r2SCAN+rVV10 gives bismuth tellurochloride (space group P6$_3$mc) a volume of 33.1 Å³ per atom.
PET-OMat-S (machine-learned potential) predicts that CuNi$_4$AlSe$_8$ (copper nickel aluminum selenide) (space group F$\bar{4}$3m) has a volume of 19.1 Å³ per atom.
MACE-MPA-0 (machine-learned potential) gives LaNdO$_3$ (lanthanum neodymium oxide) (space group P3m1) a volume of 16.1 Å³ per atom.
As measured, Cu (Fm-3m) has a volume of 11.81 Å³/atom (diffraction). MEAM (force field) gives fcc copper a volume of 11.8 Å³ per atom.
PET-OMat-S (machine-learned potential) gives In$_2$Ga$_3$AlN$_6$ (indium gallium aluminum nitride) (space group Pm) (+0.75% biaxial strain parallel to (001)) a volume of 13.1 Å³ per atom.
Measurements on Li3Hg (Fm-3m) find a volume of 17.65 Å³/atom (diffraction). DFT-PBEsol gives Li$_3$Hg intermetallic (space group Fm$\bar{3}$m) a volume of 17.1 Å³ per atom.
DFT-PBE gives LiAlSn$_2$As$_4$ (lithium aluminum tin arsenide) (space group I$\bar{4}$) (pressure: 3 GPa) a volume of 24.9 Å³ per atom.
Experimentally, unstrained GaAs (F-43m) has a volume of 22.59 Å³/atom (diffraction). GFN1-xTB (tight binding) gives zinc-blende gallium arsenide (space group F$\bar{4}$3m) (+2% [111] uniaxial strain) a volume of 24.3 Å³ per atom.
DFT (r2SCAN) gives Fe$_2$Co$_5$ intermetallic (space group I4/mmm) (remark: doubtful) a volume of 11.1 Å³ per atom.
GFN1-xTB (tight binding) predicts that CN$_5$V$_6$ (space group P2/m) has a volume of 8.4 Å³ per atom.
PET-OMat-S (machine-learned potential) gives Ru5Ni3Ag2 (space group Cmmm) a volume of 13.6 Å³ per atom.
PBE+D3(BJ) gives B$_3$InN$_3$P (space group P3m1) a volume of 12.6 Å³ per atom.
WC gives Cs2CuAsBr6 (space group P4/mmm, #123) a volume of 30.0 Å³ per atom.
DFT (r2SCAN) gives Li$_3$In$_2$CoO$_6$ (lithium indium cobalt oxide) (space group C2/m) a volume of 10.0 Å³ per atom.
DFT (r2SCAN) gives ordered Cd$_{0.5}$Hg$_{0.5}$S (space group Cm) (+1% [100] uniaxial strain) a volume of 25.9 Å³ per atom.
Experimentally, NiSn (P63/mmc) has a volume of 18.18 Å³/atom (diffraction). DFT (LDA) gives NiSn intermetallic (space group Pm$\bar{3}$m) a volume of 15.1 Å³ per atom.
Measurements on Ge (Fd-3m) find a volume of 22.64 Å³/atom (298 K, diffraction). GFN1-xTB (tight binding) gives hexagonal-diamond Ge (space group P63/mmc) a volume of 24.3 Å³ per atom.
When InS (Pnnm) is measured, the volume is 23.29 Å³/atom (diffraction). PBE+D3(BJ) predicts that indium monosulfide (space group R3m) has a volume of 26.2 Å³ per atom.
DFT-PBEsol predicts that zinc-blende SiGe (space group F-43m) (+1.5% biaxial strain in the (001) plane) has a volume of 21.6 Å³ per atom.
rev-vdW-DF2 predicts that 2H-niobium disulfide (pressure: 0.5 GPa) has a volume of 19.2 Å³ per atom.
MACE-MPA-0 (machine-learned potential) gives Cu$_2$Zn$_3$O$_5$ (copper zinc oxide) (space group R3m) a volume of 12.1 Å³ per atom.
DFT-PBEsol gives NaYF4 (space group R-3m) a volume of 13.8 Å³ per atom.
PBE+D3(BJ) predicts that CdSn$_3$O$_4$ (cadmium tin oxide) (space group P4mm) has a volume of 17.6 Å³ per atom.
DFT (r2SCAN) gives AlAs$_2$Ga$_2$Sb (space group Imm2) (+2.25% [100] uniaxial strain) a volume of 25.1 Å³ per atom.